DFT results

orthorhombic Ga4Al4P5As3 (Pmm2, no. 25), external pressure of 2 GPa / PBEsol+D3(BJ) / calculated smallest direct gap 1.361 eV
monoclinic CuNCO (P21/m, no. 11) / evGW@r²SCAN / calculated smallest direct gap 5.539 eV
monoclinic In2Ga2SSe5 (Cm, no. 8) / PBE0 / calculated smallest direct gap 1.710 eV
ZrSe3 (P21/m), -0.8% uniaxial strain along [001] / HSE06+D3 / calculated smallest direct gap 1.398 eV / energy relative to the unstrained cell 0.168 meV/atom / uniaxial stress, positive in tension -0.231 GPa
delafossite ScCuO2 (R-3m) / QSGW / calculated smallest direct gap 4.839 eV; vs experiment: optical gap 3.88 eV (3-layer polytype, powder, UV-vis absorption spectra)
cubic SrCa3Po4 (Pm-3m, no. 221) / vdW-DF-cx / calculated smallest direct gap 1.747 eV
rhombohedral Rb3SbF6 (R3, no. 146) / DFT-HSE06 / calculated smallest direct gap 5.711 eV
trigonal Ga3Se2S (P3m1, no. 156), under biaxial strain of +0.75% in the (0001) plane / HSE06+D3 (remark: doubtful: the cell may not be fully relaxed) / calculated smallest direct gap 1.709 eV / hole mass (harmonic mean over directions) 0.385 m_e / energy relative to the unstrained cell 1.373 meV/atom / mean in-plane stress, positive in tension 0.811 GPa
Zr3Ge2SiN8 (R3m) / DFT-HSE06 (remark: doubtful) / calculated smallest direct gap 0.697 eV
cubic AgBC4N4 (P-43m, no. 215), under biaxial strain of -1.6% in the (001) plane / r²SCAN+rVV10 / calculated smallest direct gap 4.675 eV
monoclinic Li4CdN2 (C2/m, no. 12), under biaxial strain of +1.2% in the (0001) plane / DFT-HSE06 / calculated smallest direct gap 2.477 eV / hole mass (harmonic mean over directions) 1.102 m_e / median energy of the optical transitions 4.965 eV
Ti2Pd2AlSb (Ama2), at 2.5 GPa / DFT-r2SCAN / calculated smallest direct gap 0.726 eV
tetragonal Cu2SrSnSe4 (I-42m, no. 121), external pressure of 2 GPa / mBJ / calculated smallest direct gap 0.548 eV
Mo2VReTe8 (Imm2), -1% biaxial strain in the (010) plane / evGW@r²SCAN / calculated smallest direct gap 1.250 eV
cubic CsPbBr3 (Pm-3m) / SCAN / calculated smallest direct gap 1.899 eV
triclinic C6H14N2Te10 (P-1, no. 2) / AK13 / calculated smallest direct gap 1.209 eV
trigonal InSnO3 (P-31m, no. 162), under biaxial strain of -2.4% in the (0001) plane / DFT-PBEsol / calculated smallest direct gap 1.437 eV
tetragonal Ca2ZrO2Se2 (I4/mmm, no. 139) / DD-RSH-CAM+SOC / calculated smallest direct gap 3.297 eV
rhombohedral Sn2BiNbO6 (R3, no. 146) / mBJ / calculated smallest direct gap 2.585 eV
monoclinic Ca5B3O9F (Cm, no. 8), +2.25% shear deformation between [100] and [010] / HSEsol / calculated smallest direct gap 5.852 eV / median energy of the optical transitions 12.21 eV
monoclinic As2SeOBr2 (Pm, no. 6) / rVV10 / calculated smallest direct gap 1.071 eV
rhombohedral CaIn2PbCl6 (R3, no. 146) / r²SCAN0 / calculated smallest direct gap 5.367 eV
orthorhombic Ag2SnSe3 (Cmc21, no. 36), ε_biax = -4.5% in the (001) plane, all other strains zero / DFT-HSE06 / calculated smallest direct gap 0.841 eV
trigonal HgZn7S6Se2 (P3m1, no. 156) / SOGGA11-X / calculated smallest direct gap 3.929 eV / median energy of the optical transitions 9.068 eV
orthorhombic GaBN2 (Aem2, no. 39), external pressure of 4 GPa / DFT-HSE06 / calculated smallest direct gap 4.527 eV
BaSnO3 (P21/m) / DFT-HSE06 / calculated smallest direct gap 4.269 eV; vs experiment: BaSnO3 (cubic perovskite, Pm-3m): smallest direct gap 3.1 eV (single crystal, optical transmission)
tetragonal CaAl2S4 (I422, no. 97), +1.6% axial strain in the [100] direction / evGW0@r²SCAN (remark: doubtful: the step to a band edge, which was taken from another method's bands, may not hold here) / calculated smallest direct gap 5.678 eV; vs experiment: unstrained CaAl2S4 (Fddd): band gap 4.83 eV (single crystal, 13 K, optical absorption)
triclinic Ag2CdZn3Ga2S8 (P1, no. 1) / DFT (LDA) / calculated smallest direct gap 1.268 eV
monoclinic Zn2InAl3O8 (Cm, no. 8) / HSE06@PBE / calculated smallest direct gap 4.152 eV
monoclinic YAsO4 (P21/c, no. 14) / PBEsol0 / calculated smallest direct gap 4.805 eV
tetragonal Ba3In2O6 (I4/mmm, no. 139), under biaxial strain of -0.8% in the (001) plane / DFT-HSE06 / calculated smallest direct gap 2.928 eV / median energy of the optical transitions 9.379 eV
SnGeS2Se2 (Cm), +2% biaxial strain in the (100) plane / HSE06+D3 / calculated smallest direct gap 1.435 eV / hole mass (harmonic mean over directions) 0.559 m_e / energy relative to the unstrained cell 8.882 meV/atom / mean in-plane stress, positive in tension 2.980 GPa